## monoclinic C$_6$H$_{14}$N$_2$ [No. 14], +2.25% (001) biaxial strain
rVV10 results
hole mass (harmonic mean over directions): 2.125 m_e
energy relative to the unstrained cell: 0.379 meV/atom
mean in-plane stress, positive in tension: 0.353 GPa

## Mn6ZnSn [Pm], at 2 GPa
r2SCAN results
net magnetic moment: 0.02 μB/atom

## ZnHgV2O7 [C2], C2 order with 33% unlike pairs
PBEsol results
formation energy: -1.84 eV/atom

## orthorhombic LaMn$_2$Si$_2$N [No. 65]
r²SCAN-L results
density of states within about 0.4 eV of the Fermi level: 0.560 states/eV per atom
largest spin moment on one atom: 2.304 μB

## tetragonal AsGaO$_2$S [No. 99]
MS1 results
computed band gap: 1.27 eV

## SrIn2 [P6/mmm]
PBEsol results
bulk modulus: 36 GPa

## triclinic C$_{22}$H$_{10}$Cl$_4$N$_2$ [No. 2], at a pressure of 1 GPa
PET-MAD-S 1.6+D3(BJ) (machine-learned potential) results
volume: 11.6 Å³/atom
experimental value: C22H10Cl4N2 (P-1) at ambient pressure: volume = 12.57 Å³/atom (174 K, diffraction)

## Nb7Ge [I4/mmm]
PET-OMat-S (machine-learned potential) results
volume: 18.0 Å³/atom